monoclinic YScN2 (No. 12) was studied in PET-MAD-S 1.6 (machine-learned potential), where its V/N equals 13 Å^3/atom.
Pb7S6Se (C2/m) was studied in PET-OMAD-S (machine-learned potential), where its V/N equals 26 Å^3/atom.
Within CHGNet 0.3.0 (machine-learned potential), Si3C (P3m1) is found to have a V/N of 14 Å^3/atom.
Within GGA-PBEsol, orthorhombic CsPbBr3 (cesium lead tribromide) (No. 38) is found to have a V/N of 39 Å^3/atom. Experiment gives CsPbBr3 (Pnma) a volume of 39.66 Å³/atom (293 K, diffraction).